DFT results

| Formula | Space group | Case | Method | Remark | Result | experimental value |
|---|---|---|---|---|---|---|
| Hf2Au3Cu | P4mm, #99 | - | r2SCAN | - | electronic density of states near the Fermi level (within about 0.2 eV) 0.483 states/eV per atom; orientationally averaged unscreened plasma frequency 2.527 eV; bare in-plane plasma frequency ωp,ab 2.706 eV; Drude plasma frequency for light polarized along c 2.123 eV; bulk resistivity × MFP, directional mean 27.67 10⁻¹⁶ Ω m²; bulk resistivity × MFP, basal plane 23.52 10⁻¹⁶ Ω m² | - |
| CaMn2P2 | P-3m1, #164 | uniaxial strain ∥ [0001]: +1.5% | TPSS | - | electronic density of states near the Fermi level (within about 0.2 eV) 0.613 states/eV per atom; spin polarization near EF 19.18 %; maximum local spin moment 2.139 μB | CaMn2P2 (P-3m1): ordered moment = 4.2 μB (for Mn, give or take 0.5, at a low temperature, by neutron diffraction, on a single crystal) |
| Ru2PtAl3 | Cmmm | - | r2SCAN | - | electronic density of states near the Fermi level (within about 0.2 eV) 0.218 states/eV per atom | - |
| Ni3Sb | Pm-3m, #221 | - | HISS | - | electronic density of states near the Fermi level (within about 0.2 eV) 0.569 states/eV per atom; Fermi velocity averaged over the Fermi surface 4.700 10⁵ m/s | - |
| CaRh3Ga2 | P6/mmm, #191 | - | r2SCAN+SOC | doubtful | electronic density of states near the Fermi level (within about 0.2 eV) 0.492 states/eV per atom | - |
| SrGa2B2N | I4/mmm | at 5 GPa | HSE06 | - | electronic density of states near the Fermi level (within about 0.2 eV) 0.164 states/eV per atom | - |
| CdGeN2 | R3m, #160 | - | vdW-DF2 | - | electronic density of states near the Fermi level (within about 0.2 eV) 0.206 states/eV per atom; Fermi velocity averaged over the Fermi surface 1.702 10⁵ m/s | - |
| SnGe4C | I-4m2, #119 | under an applied pressure of 3 GPa | SCAN | - | electronic density of states near the Fermi level (within about 0.2 eV) 0.193 states/eV per atom | - |
| YTiNi4Ga2 | P-6m2, #187 | in the YScNi4Ga2 lattice | AM05 | - | electronic density of states near the Fermi level (within about 0.2 eV) 0.766 states/eV per atom | - |
| ScZn2Ga | P4/mmm | - | OFR2 | - | electronic density of states near the Fermi level (within about 0.2 eV) 0.544 states/eV per atom; Fermi velocity averaged over the Fermi surface 6.022 10⁵ m/s | - |
| ZrTaC | R3m | - | LDA | - | electronic density of states near the Fermi level (within about 0.2 eV) 0.626 states/eV per atom; Fermi velocity averaged over the Fermi surface 4.067 10⁵ m/s | - |
| LaPt | Cmcm, #63 | - | OFR2 | - | electronic density of states near the Fermi level (within about 0.2 eV) 0.725 states/eV per atom; Fermi velocity averaged over the Fermi surface 5.399 10⁵ m/s | - |
| LiYAuGa | F-43m | - | M11-L | - | electronic density of states near the Fermi level (within about 0.2 eV) 0.515 states/eV per atom | - |
| InB3Sb4 | R3m, #160 | under an applied pressure of 10 GPa | HSE12 | - | electronic density of states near the Fermi level (within about 0.2 eV) 0.195 states/eV per atom | - |
| Zr4CN3 | Pmmm | - | r2SCAN-L | - | electronic density of states near the Fermi level (within about 0.2 eV) 0.328 states/eV per atom | - |
| ordered Hf0.5Ti0.5Zn | P4mm, #99 | - | r2SCAN | - | electronic density of states near the Fermi level (within about 0.2 eV) 0.745 states/eV per atom; Fermi velocity averaged over the Fermi surface 3.114 10⁵ m/s | - |